Computed values

Formula  Symmetry  System  Method  Remark  Result  measured
orthorhombic Zr₆FeCo₅  Cmmm  (0 1 0) face, slab thickness = 20.0 Å  HISS  doubtful: it includes the strain energy of another functional's geometry  surface energy γ 2.20 J m⁻²  -
tetragonal AgBGeO₄  I4̄  (1 0 0) face, slab thickness = 12.1 Å  HLE17  -  IP 6.83 eV  -
monoclinic V₄Mo₅  C2/m  (1 1 0) face, slab thickness = 3.7 Å  r2SCAN  -  calculated bandgap energy 0.00 eV  -
tetragonal CaMgCu  P4/nmm  (1 0 0) face, slab thickness = 16.9 Å  SG4  -  vacuum work function 3.04 eV  -
NbRh5  -  (100) film, about 8 Å thick  PBEsol+DMFT  -  largest local d moment surviving at long times in the paramagnet 0.225 Bohr magnetons; max. instantaneous d moment 1.714 Bohr magnetons; QP mass enhancement 1.240  -
monoclinic ordered Sn₀.₀₆₂₅Ge₀.₁₈₇₅Si₀.₇₅  Cm  neutral silicon self-interstitial, relative to the pure elements, supercell of 48 atoms  PET-OMat-S (machine-learned potential)  -  ΔE_f 2.64 eV  -
VIrCuGa  F-43m  (110) surface, 14.7 Å film  PET-OMat-S (machine-learned potential)  -  surface energy γ 1.57 J m⁻²  -
Ti2Mo2SSe7  P3m1  neutral Ti vacancy (site 2 of 2), 36-atom cell, from the pure elements  MS-PBEl  doubtful: it includes the strain energy of another functional's geometry  ΔE_f 4.54 eV  -
rhombohedral NaIrPb₂O₆  R3  -  r2SCAN-L  -  electronic DOS in a window of about ±0.4 eV centered on the Fermi energy 0.401 states/eV per atom  -
Sr2HgAsSb  Cmc21  (010) surface, 16.7 Å film  PBEsol  -  calculated lowest direct bandgap 0.279 eV  -
tetragonal LaRhPdGa₂  P4/nmm  (1 0 0) face, slab thickness = 4.3 Å  PBEsol  -  electronic DOS in a window of about ±0.2 eV centered on the Fermi energy 0.463 states/eV per atom  -
orthorhombic ordered EuSe₀.₅S₁.₅  Imm2  -  SOGGA  -  calculated bandgap energy 0.00 eV  -
tetragonal SnTe₃  P4/mmm  (1 1 0) face, slab thickness = 18.9 Å  r2SCAN+rVV10  -  electronic DOS in a window of about ±0.2 eV centered on the Fermi energy 0.399 states/eV per atom  -
monoclinic Sr₂N₂Cl  C2/c  (0 1 0) face, slab thickness = 8.1 Å  PBEsol  -  CBM depth below vacuum 1.59 eV  -
triclinic Sn₂HgBi₂  P1̄  -  r2SCAN-L  doubtful: it includes the strain energy of another functional's geometry  ΔE_f 0.15 eV per atom  -
WMo3Se6Te2  Imm2  neutral Se vacancy (site 2 of 3), 24-atom cell  r2SCAN+rVV10  -  mean outward relaxation of the nearest neighbours around the defect -0.034 angstrom; maximum host-atom displacement Δr_max 0.062 angstrom  -
orthorhombic WSSe  Pmma  neutral selenium vacancy, cell size N_atoms = 24  r2SCAN0+SOC  -  calculated maximum gap around the Fermi energy 1.269 eV; calculated E_LUMO − E_HOMO 1.269 eV  WSSe (P3m1): optical gap 1.89 eV (film, 1 layer, 4 K, reflectance contrast and photoluminescence)
trigonal MgCrF₆  P312  (112̄0) face, slab thickness = 12.0 Å  PBEsol  -  vacuum work function 8.21 eV  -
VMoPt4Si6  Pm  neutral Si vacancy (site 4 of 6), 24-atom cell, from the pure elements  PET-OMat-S (machine-learned potential)  -  ΔE_f 2.20 eV  -
rhombohedral KCrSeTe  R3m  -  HISS  -  net spin moment 0.75 μB/atom  -
orthorhombic CrFCl₂  Immm  selenium incorporated on the chlorine sublattice, site fraction 1/16  r2SCAN  -  calculated maximum gap around the Fermi energy 1.328 eV; calculated E_LUMO − E_HOMO 1.328 eV  -
cubic Ca₂NF  Fd3̄m  (0 0 1) face, slab thickness = 7.4 Å  N12  -  IP 2.62 eV  -
trigonal TlAlMo₂O₈  P3̄m1  -  HSE06  -  calculated maximum gap around the Fermi energy 5.278 eV; calculated E_LUMO − E_HOMO 5.278 eV  -
Heusler Co₂FeSi  -  bismuth incorporated on the iron sublattice, 25% Bi doping  PBEsol  -  electronic DOS in a window of about ±0.4 eV centered on the Fermi energy 0.905 states/eV per atom; DOS spin polarization near E_F -51.13 %; total spin moment per cell 17.26 Bohr magnetons; largest single-site spin moment (m_max) 2.744 Bohr magnetons  -